* rock-salt NaF [Fm-3m], +0.5% biaxial strain in the (001) plane: HSE06@PBE calculated smallest direct gap 8.392 eV; vs experiment: unstrained NaF (Fm-3m): band gap = 11.5 eV (approximate)
* wurtzite SiGe [P63mc], -1.6% biaxial strain in the (0001) plane: GFN1-xTB (tight binding) calculated smallest direct gap 1.367 eV
* Mg3ZnO4 [Pm-3m]: PBE0@PBE calculated smallest direct gap 5.858 eV
* zinc-blende aluminum phosphide, pressure: 0.5 GPa: GW (G0W0 from PBEsol) calculated smallest direct gap 4.158 eV; vs experiment: AlP (F-43m) at ambient pressure: smallest direct gap = 3.6 eV (298 K, at zone centre)
* tetragonal Zn2SeTe [P-4m2, No. 115], -2.4% isotropic strain within the (001) plane: r2SCAN+D4 calculated smallest direct gap 1.479 eV; vs experiment: unstrained ZnSe0.5Te0.5 (alloy, F-43m): band gap = 2.3 eV
* scheelite-type CaMoO4 [I41/a]: HSE06@PBE calculated smallest direct gap 5.216 eV; vs experiment: band gap = 3.87 eV (powder, optical band gap)
* B1 lithium chloride: DFT (PBE) calculated smallest direct gap 6.265 eV; vs experiment: band gap = 9.5 eV (approximate, exciton absorption not clearly separated, optical absorption)
* antifluorite potassium sulfide, pressure: 3 GPa: GW (G0W0 from PBE) calculated smallest direct gap 4.875 eV
* orthorhombic FeAs2 (iron diarsenide) [Pnnm, No. 58], pressure: 20 GPa: HSE06 hybrid DFT calculated smallest direct gap 1.695 eV
* cubic boron arsenide [F-43m, No. 216], ε_biax = +3% in the (001) plane, all other strains zero: HSE06+D3(BJ) calculated smallest direct gap 3.742 eV; vs experiment: unstrained BAs (zinc blende, F-43m): smallest direct gap = 4.12 eV (300 K, spectroscopic ellipsometry)
* SnSiO4 [I-4]: DFT (PBE) calculated smallest direct gap 3.608 eV
* rock-salt barium selenide [Fm-3m, No. 225]: HSE06@PBE calculated smallest direct gap 2.940 eV; vs experiment: smallest direct gap = 3.66 eV (NaCl structure, 2 K, at X)
* trigonal GaScN2 [P3m1, No. 156], in the ScInN2 lattice: PBE0 calculated smallest direct gap 3.156 eV
* zinc-blende BeS [F-43m]: DFT (PBE) calculated smallest direct gap 5.618 eV
* trigonal Al3P2As [P3m1, No. 156]: WC calculated smallest direct gap 2.374 eV
* MgMoN2 [P63/mmc], +2% biaxial strain in the (0001) plane, other dimensions held: DFT (PBE) calculated smallest direct gap 1.572 eV